Simulation summary

At the DFT-LDA level, tetra-auricupride (AuCu) (at a pressure of 6 GPa) shows a basal-plane resistivity scaling figure of merit (ρ0λ) of 7.976 10⁻¹⁶ Ω m² and a ρλ figure of merit for c-axis transport of 8.942 10⁻¹⁶ Ω m².
According to r²SCAN, CaMnC2O6 (space group R-3, no. 148) has a magnetic moment per atom of 0.5 μB/atom.
At the GGA-PBEsol level, IrAgCuIn (space group Pmmm, no. 47) (-2.25% biaxial (001) strain at constant perpendicular cell length) (remark: doubtful) shows a mean in-plane stress (negative in compression) of -10.29 GPa.
At the PBE+SOC level, tungsten (W) (space group Im-3m, no. 229) shows an average volume per atom of 16 Å³ per atom. Experimentally, it has a volume of 15.85 Å³/atom (diffraction).
At the GGA-PBE level, face-centered cubic aluminum (remark: doubtful) shows a mean carrier speed at the Fermi energy of 14.34 10⁵ m/s.
At the r²SCAN level, B2 CoFe (space group Pm-3m) (at 5 GPa) shows a mean density of states in a window of roughly ±0.2 eV centred on EF of 0.366 states/eV per atom, a mean carrier speed at the Fermi energy of 6.365 10⁵ m/s, a spin polarization near the Fermi level of -29.45 % and a maximum local spin moment of 2.997 μ_B. Experiment gives Fe0.5Co0.5 (B2, Pm-3m) at ambient pressure an ordered moment of 3 μB (for Fe, ordered alloy, approximate value, polarised neutron diffraction).
At the GGA-PBEsol level, TiVO4 (space group I-4m2, no. 119) ((110) in-plane biaxial strain of +2.4%) shows an a-axis length of 3.742 Å, a c lattice constant of 9.587 Å, a ρ_calc of 4.032 g/cm3, a mean nearest-neighbor separation of 1.918 Å, a shortest bond length from V to its first coordination sphere of 1.909 Å and a longest V–X distance (X = first-shell neighbor) of 1.941 Å.
At the GGA-PBE level, LaAlRu (space group Imma, no. 74) ((001) in-plane biaxial strain of +0.75%) shows a mean density of states in a window of roughly ±0.2 eV centred on EF of 0.657 states/eV per atom, a strain-induced change in total energy of 0.668 meV atom⁻¹ and a mean in-plane stress (negative in compression) of 0.833 GPa.
According to GGA-PBEsol, TaWCo6 (space group P4/mmm) has an average volume per atom of 11 Å³ per atom.
At the PET-OMat-S (machine-learned potential) level, TiSiGe (space group C2/m) (+2.4% biaxial strain in the (001) plane) shows a strain-induced change in total energy of 9.299 meV atom⁻¹ and a mean in-plane stress (negative in compression) of 3.926 GPa.
According to PET-MAD-S 1.6 (machine-learned potential), SrPd2AsP (space group I4mm, no. 107) has an elastic constant C44 of 44.48 GPa, a VRH Poisson's ratio of 0.298, a polycrystalline longitudinal sound velocity of 4.355 km/s, a transverse sound velocity vt of the polycrystalline aggregate of 2.337 km/s and a Debye temperature derived from elastic moduli of 292.2 K.
According to r²SCAN, Sb2WO6 (space group Aea2) (+1% biaxial strain in the (010) plane) (remark: doubtful) has an electron band mass of 1.70 m₀.
At the GGA-PBE level, Fe4Pd2PtNi (space group C2/m) shows a mean density of states in a window of roughly ±0.2 eV centred on EF of 0.655 states/eV per atom, a spin polarization near the Fermi level of -54.31 % and a maximum local spin moment of 2.866 μ_B.
According to PET-OMAD-S (machine-learned potential), TaVN2 (space group Pmm2, no. 25) has an incompressibility of 308 GPa.
According to GGA-PBEsol, Cu2AsBr (space group P3m1, no. 156) (uniaxially strained by +1.5% along [11-20]) has an average volume per atom of 20 Å³ per atom.
According to DFT-LDA, VW2NbS8 (space group Pmm2) has a magnetic moment per atom of 0.0 μB/atom.
According to GGA-PBEsol, Mg2SiGeO6 (space group Cm) (remark: doubtful) has a hole eff. mass (directional harmonic avg.) of 2.156 m₀.
At the GGA-PBEsol level, GaAl3N4 (space group P-43m) (-1% biaxial strain in the (001) plane) shows a low-frequency dielectric constant of 9.
At the LAK level, α-quartz germania ((0001) in-plane biaxial strain of +1%) shows a strain-induced change in total energy of 0.154 meV atom⁻¹ and a mean in-plane stress (negative in compression) of 0.726 GPa.
At the PET-OMat-S (machine-learned potential) level, BiAlPAs (space group Cc, no. 9) shows an average volume per atom of 26 Å³ per atom.
At the revPBE level, CaTi2SnO6 (space group P4/mmm, no. 123) shows a computed VBM–CBM gap of 1.6 eV.
At the GFN1-xTB (tight binding) level, cooperite (platinum monosulfide) (remark: doubtful: it relaxed to a cell whose proportions differ from the given one's by over 8%) shows an average volume per atom of 19 Å³ per atom. When PtS (P42/mmc) is measured, the volume is 18.36 Å³/atom (diffraction).
At the GGA-PBEsol level, Ba2SrTi3O9 (space group Amm2, no. 38) shows an electron band mass of 0.63 m₀.
According to GGA-PBEsol, ordered Hf0.5Ti0.5Si (space group P2_1/m, no. 11) has a mean density of states in a window of roughly ±0.2 eV centred on EF of 0.285 states/eV per atom.
According to optB88-vdW, a nanosheet of ZrSnS2Se2 (uniaxially strained by +1% along a shortest lattice vector) (remark: doubtful: so small a gap may close between the k-points) has a computed VBM–CBM gap of 0.1 eV.
At the GGA-PBEsol level, a nanosheet of germanium monoselenide (GeSe) shows a VBM depth below vacuum of 4.3 eV.
At the GGA-PBEsol level, NiPd (space group P4/nmm, no. 129) shows a mean density of states in a window of roughly ±0.2 eV centred on EF of 1.389 states/eV per atom, a mean carrier speed at the Fermi energy of 2.673 10⁵ m/s, a spin polarization near the Fermi level of -65.12 %, a VRH shear modulus G of 78.12 GPa, a polycrystalline Young's modulus (Hill) of 208.5 GPa and an elastic constant C11 of 317.1 GPa.
According to WC+SOC, rock-salt PbTe (space group Fm-3m) (+1.5% uniaxial strain along [001], other dimensions held) has a computed min. direct gap of 0.236 eV. In experiments on unstrained PbTe (rocksalt, Fm-3m), the smallest direct gap is 0.32 eV (300 K, direct).
At the PET-OMat-S (machine-learned potential) level, GaSi3 (space group Fm-3m) shows an average volume per atom of 16 Å³ per atom.
According to r²SCAN, ordered Ca0.75Sr0.25 (space group Pm-3m, no. 221) has a ρ_calc of 1.856 g/cm3, a mean nearest-neighbor separation of 4.036 Å, an a-axis length of 5.708 Å and an average of the 12 shortest interatomic distances from the Ca site of 4.036 Å.
According to PBE0@PBE, Ca4AsI5 (space group I4/mmm, no. 139) has a computed min. direct gap of 3.584 eV.
According to DFT-LDA, BaSrNb2O6 (space group Fm-3m, no. 225) has an average volume per atom of 13 Å³ per atom.